DFT results

As measured, Sn (I41/amd) has a volume of 27.06 Å³/atom (298 K, diffraction).
Q: What does r2SCAN meta-GGA give for Sn (P6_3/mmc)?
A: The atomic volume is 27 Å^3/atom.

Q: What does DFT (PBE) give for SnSiGe (Pmma) (1 + 1 superlattice)?
A: The atomic volume is 26 Å^3/atom.

Q: What does DFT (PBEsol) give for NaAgIn2Se4 (Pc) (2 + 2 superlattice)?
A: The atomic volume is 29 Å^3/atom.

Task: estimate the GFN1-xTB (tight binding) result for Al2InGaP2As2 (P3m1) (3 + 3 superlattice).
Answer: atomic volume 23 Å^3/atom

In the lab, GaAs (F-43m) shows a volume of 22.59 Å³/atom (diffraction).
Task: estimate the PET-MAD-S 1.6 (machine-learned potential) result for zinc-blende GaAs (F-43m).
Answer: atomic volume 23 Å^3/atom

Task: estimate the DFT (PBEsol) result for AlCdC2Ni6 (P4/mmm) (2 + 2 superlattice).
Answer: atomic volume 11 Å^3/atom

Q: What does PET-MAD-S 1.6 (machine-learned potential) give for HfZrCN (P-6m2) (2 + 2 superlattice)?
A: The atomic volume is 12 Å^3/atom.

Task: estimate the GFN1-xTB (tight binding) result for AlInP2 (Pmc2_1).
Answer: atomic volume 24 Å^3/atom

Q: What does MACE-MPA-0 (machine-learned potential) give for YCaCsTe3 (Cmcm)?
A: The atomic volume is 42 Å^3/atom.

Experimentally, NiSi2 (Fm-3m) has a volume of 13.17 Å³/atom (diffraction).
Task: estimate the DFT-LDA result for fluorite-type NiSi2.
Answer: atomic volume 13 Å^3/atom

Q: What does DFT (PBEsol) give for ZnCdSeS (Pmm2) (3 + 3 superlattice)?
A: The atomic volume is 24 Å^3/atom.

Q: What does SevenNet-0 (machine-learned potential) give for Rh2SiGe (P21/c) (2 + 2 superlattice)?
A: The atomic volume is 15 Å^3/atom.